[PET-MAD-S 1.6+D3(BJ) (machine-learned potential)] ZrSnSe4 (space group Cmc2_1, #36): mean atomic volume = 26.9 Å3/atom
[PET-MAD-S 1.6 (machine-learned potential)] ordered Mg0.125Hg0.125Cd0.75S0.5Se0.5 (space group Pm, #6): mean atomic volume = 26.8 Å3/atom
[r2SCAN+SOC] TiRuIrAl (space group F-43m, #216): mean atomic volume = 13.9 Å3/atom
[PBEsol] CdCN2 (cadmium cyanamide) (space group I-42d, #122): mean atomic volume = 16.7 Å3/atom; vs experimental value: CdCN2 (R-3m): volume = 13.10 Å³/atom (diffraction)
[PBEsol] Ti2In2N (space group R-3m, #166): mean atomic volume = 16.1 Å3/atom
[PBEsol] Mg2Y3ScPd6 (space group I4mm, #107): mean atomic volume = 18.6 Å3/atom
[HSE06] ZnO (space group I4/m): mean atomic volume = 14.3 Å3/atom; vs experimental value: ZnO (P63mc): volume = 11.80 Å³/atom (diffraction)
[rigid-ion Morse (force field)] Li2SnO3 (lithium stannate) (space group Cmc2_1, #36) (remark: doubtful: it relaxed to a cell whose proportions differ from the given one's by over 8%): mean atomic volume = 11.9 Å3/atom
[r2SCAN] ordered Mg0.25Hg0.25Zn0.5Se0.75S0.25 (space group Cm, #8): mean atomic volume = 24.3 Å3/atom
[PET-OMat-S (machine-learned potential)] Nb4Cr2RuPd (space group Pm, #6): mean atomic volume = 15.8 Å3/atom
[mBEEF] Mg3HgTe2Se2 (space group Cmm2): mean atomic volume = 30.4 Å3/atom
[PBEsol] Au5Zn2 (space group C2/c, #15): mean atomic volume = 16.1 Å3/atom
[PBEsol] Ni2AgCu5 (space group Pmm2, #25): mean atomic volume = 11.7 Å3/atom
[r2SCAN] LaZrPd2 (space group P4/mmm, #123): mean atomic volume = 21.5 Å3/atom
[MACE-MPA-0 (machine-learned potential)] CrCo2 (space group Cmcm, #63): mean atomic volume = 10.6 Å3/atom
[r2SCAN] SiGeC4N8 (space group P-43m): mean atomic volume = 22.0 Å3/atom